{"compound": "monoclinic CdZnW2O8 (cadmium zinc tungsten oxide)", "space_group": "P2", "system": "neutral V_W (4-fold site), supercell size: 24 atoms", "method": "GGA-PBE", "calculated maximum gap around the Fermi energy [eV]": 2.795, "calculated electronic gap between occupied and empty levels [eV]": 2.795}
{"compound": "alpha-cristobalite silica", "space_group": "P4_12_12", "experiment": "SiO2 (phase not stated): band gap = 9.0 eV (300 K)", "method": "WC", "calculated maximum gap around the Fermi energy [eV]": 5.671, "calculated electronic gap between occupied and empty levels [eV]": 5.671}
{"compound": "orthorhombic cadmium selenide (CdSe)", "space_group": "Cmc2_1", "system": "neutral Cd_i, biaxial ε_∥ = -0.8% on (11-20), 32 atoms/cell", "experiment": "undoped CdSe (hexagonal (α)): band gap = 1.7 eV (direct)", "method": "HSE06@PBE", "remark": "doubtful", "calculated maximum gap around the Fermi energy [eV]": 0.848}
{"compound": "rhombohedral As1 I1 Mg2", "space_group": "R3m", "system": "neutral V_As, supercell size: 28 atoms", "method": "GGA-PBE", "remark": "doubtful: the moment doesn't fit the electron count, so bands are partly filled on this k-mesh", "calculated maximum gap around the Fermi energy [eV]": 1.390, "calculated electronic gap between occupied and empty levels [eV]": 0.000}
{"compound": "tetragonal Mg3ZnO4 (magnesium zinc oxide)", "space_group": "P4/mmm", "system": "at a (001) biaxial strain of +1.6%", "method": "LAK", "calculated maximum gap around the Fermi energy [eV]": 2.915, "calculated electronic gap between occupied and empty levels [eV]": 2.915}
{"compound": "rhombohedral LiBiHf2O6 (lithium bismuth hafnium oxide)", "space_group": "R3", "system": "Na_Li, 1-in-4 replacement", "method": "HSE06@PBE", "calculated maximum gap around the Fermi energy [eV]": 4.253, "calculated electronic gap between occupied and empty levels [eV]": 4.253}
{"compound": "monoclinic Ge1 Li4 S6 Si1", "space_group": "Cm", "method": "GGA-PBE", "calculated maximum gap around the Fermi energy [eV]": 2.281, "calculated electronic gap between occupied and empty levels [eV]": 2.281}
{"compound": "tetragonal MgCd2ZnSe4 (magnesium cadmium zinc selenide)", "space_group": "I-4", "system": "neutral Mg_Zn, supercell size: 32 atoms", "method": "HSE06@PBE", "calculated maximum gap around the Fermi energy [eV]": 2.084, "calculated electronic gap between occupied and empty levels [eV]": 2.084}
{"compound": "SiC", "space_group": "Amm2", "system": "Ga substituting for Si (next to 4 C), under +3% of biaxial strain in the (001) plane (on the ordered crystal's own axes), 1 in 16", "experiment": "undoped SiC (phase not stated): band gap = 2.99 eV (indirect)", "method": "GFN1-xTB (tight binding)", "calculated maximum gap around the Fermi energy [eV]": 1.044, "calculated electronic gap between occupied and empty levels [eV]": 0.000}
{"compound": "orthorhombic O4 Si1 Sn1", "space_group": "Cmmm", "system": "N_O (3-fold site), 1-in-16 replacement", "method": "HSE", "remark": "doubtful", "calculated maximum gap around the Fermi energy [eV]": 2.617}
{"compound": "willemite-II silicon nitride", "system": "neutral V_N, supercell size: 28 atoms", "experiment": "undoped Si3N4 (amorphous): band gap = 5.0 eV (approximate value)", "method": "rSCAN", "calculated maximum gap around the Fermi energy [eV]": 2.034, "calculated electronic gap between occupied and empty levels [eV]": 0.000}
{"compound": "trigonal Mo1 Se1 Te3 W1", "space_group": "P3m1", "system": "Bi_Se, 1-in-4 replacement", "method": "GGA-PBEsol", "calculated maximum gap around the Fermi energy [eV]": 0.380, "calculated electronic gap between occupied and empty levels [eV]": 0.000}
{"compound": "orthorhombic aluminum phosphide (AlP)", "space_group": "Imm2", "system": "at a (110) biaxial strain of +0.8%", "experiment": "unstrained AlP (F-43m): band gap = 2.45 eV (300 K, indirect absorption edge)", "method": "HSE06@PBE", "calculated maximum gap around the Fermi energy [eV]": 2.281, "calculated electronic gap between occupied and empty levels [eV]": 2.281}
{"compound": "monoclinic Ga3AlO6 (gallium aluminum oxide)", "space_group": "Cm", "system": "neutral V_O (site 6 of 6), supercell size: 30 atoms", "experiment": "Al0.5Ga1.5O3 (alloy, monoclinic beta, C2/m): band gap = 5.15 eV (film, XPS energy loss onset)", "method": "HSE06@PBE", "calculated maximum gap around the Fermi energy [eV]": 3.588, "calculated electronic gap between occupied and empty levels [eV]": 3.588}
{"compound": "orthorhombic Ca3CdO4 (calcium cadmium oxide)", "space_group": "Cmmm", "system": "Cl_O (next to 5 Ca and 1 Cd), 1-in-16 replacement", "method": "MS2", "calculated maximum gap around the Fermi energy [eV]": 2.476, "calculated electronic gap between occupied and empty levels [eV]": 0.000}
{"compound": "monoclinic Al6 N8 Si1 Zn1", "space_group": "Pm", "system": "C_N (site 1 of 6), 1-in-16 replacement", "method": "r²SCAN", "calculated maximum gap around the Fermi energy [eV]": 2.568, "calculated electronic gap between occupied and empty levels [eV]": 0.943}
{"compound": "trigonal GaAl2N3 (gallium aluminum nitride)", "space_group": "P3m1", "experiment": "GaAl2N3 (alloy, P63mc): band gap = 4.87 eV (film, optical transmittance and reflectance)", "method": "HSE06@PBE", "calculated maximum gap around the Fermi energy [eV]": 4.330, "calculated electronic gap between occupied and empty levels [eV]": 4.330}
{"compound": "LiNbO3-type lithium tantalate", "system": "Zn_Li, 1-in-14 replacement", "experiment": "undoped LiTaO3 (near-stoichiometric ferroelectric LiTaO3, R3c): optical gap = 4.7 eV (UV-visible-NIR absorption)", "method": "GGA-PBEsol", "calculated maximum gap around the Fermi energy [eV]": 3.579, "calculated electronic gap between occupied and empty levels [eV]": 0.000}
{"compound": "cubic yttrium platinum antimonide (YPtSb)", "space_group": "F-43m", "experiment": "band gap = 0.16 eV (high-temperature resistivity)", "method": "HSE", "calculated maximum gap around the Fermi energy [eV]": 0.659, "calculated electronic gap between occupied and empty levels [eV]": 0.659}
{"compound": "monoclinic Ge1 N4 Si2", "space_group": "Pm", "system": "Al_Si (site 3 of 4), 1-in-8 replacement", "method": "GGA-PBE", "remark": "doubtful: the moment doesn't fit the electron count, so bands are partly filled on this k-mesh", "calculated maximum gap around the Fermi energy [eV]": 3.199, "calculated electronic gap between occupied and empty levels [eV]": 0.000}
{"compound": "Sb4 Se3 Te3", "system": "isolated sheet", "method": "LDA (VWN)", "calculated maximum gap around the Fermi energy [eV]": 0.524, "calculated electronic gap between occupied and empty levels [eV]": 0.524}
{"compound": "SnSi2O6", "space_group": "C2", "system": "N substituting for O (site 2 of 3), 1 in 24", "method": "revPBE", "calculated maximum gap around the Fermi energy [eV]": 2.438, "calculated electronic gap between occupied and empty levels [eV]": 0.658}
{"compound": "In2GaAlN4", "space_group": "Pm", "system": "As substituting for N (site 4 of 4), 1 in 16", "method": "HSE06@PBE", "calculated maximum gap around the Fermi energy [eV]": 1.554, "calculated electronic gap between occupied and empty levels [eV]": 1.554}
{"compound": "Bi2InSbTe3Se3", "system": "neutral Se-on-Te antisite (next to 1 Bi and 2 In) in a sheet, 20-atom cell", "method": "HSE06@PBE", "calculated maximum gap around the Fermi energy [eV]": 1.081, "calculated electronic gap between occupied and empty levels [eV]": 1.081}
{"compound": "orthorhombic Ge1 O8 Si2 Sn1", "space_group": "Cmmm", "method": "LDA", "calculated maximum gap around the Fermi energy [eV]": 2.464, "calculated electronic gap between occupied and empty levels [eV]": 2.464}
{"compound": "SnGe3O8", "space_group": "Cmmm", "system": "neutral Sn-on-Ge antisite (site 1 of 2), 24-atom cell", "method": "r²SCANh", "calculated maximum gap around the Fermi energy [eV]": 3.137, "calculated electronic gap between occupied and empty levels [eV]": 3.137}
{"compound": "tetragonal Mg2 N4 Si1 Sn1", "space_group": "I-4", "system": "Ge_Si, 1-in-4 replacement", "method": "LDA", "calculated maximum gap around the Fermi energy [eV]": 2.095, "calculated electronic gap between occupied and empty levels [eV]": 2.095}
{"compound": "monoclinic rubidium trifluoromethoxide (RbCOF3)", "space_group": "P2_1/c", "method": "HSEsol", "calculated maximum gap around the Fermi energy [eV]": 8.327, "calculated electronic gap between occupied and empty levels [eV]": 8.327}
{"compound": "orthorhombic O8 Si3 Sn1", "space_group": "Immm", "system": "neutral V_O (site 2 of 3), supercell size: 48 atoms", "method": "GGA-PBEsol", "calculated maximum gap around the Fermi energy [eV]": 2.412, "calculated electronic gap between occupied and empty levels [eV]": 2.412}
{"compound": "HgZn2S3", "space_group": "P63mc", "system": "Al substituting for Hg, 1 in 6", "method": "PW91", "calculated maximum gap around the Fermi energy [eV]": 0.594, "calculated electronic gap between occupied and empty levels [eV]": 0.000}
{"compound": "tetragonal Ge1 O8 Si1 Sn2", "space_group": "I-4", "system": "neutral Si_Sn (4-fold site), supercell size: 24 atoms", "method": "LDA", "calculated maximum gap around the Fermi energy [eV]": 1.109, "calculated electronic gap between occupied and empty levels [eV]": 1.109}
{"compound": "wurtzite magnesium telluride", "system": "at a (0001) biaxial strain of -0.5%", "experiment": "unstrained MgTe (β, wurtzite, P63mc): band gap = 3.49 eV (direct)", "method": "PBE+D3", "calculated maximum gap around the Fermi energy [eV]": 2.510, "calculated electronic gap between occupied and empty levels [eV]": 2.510}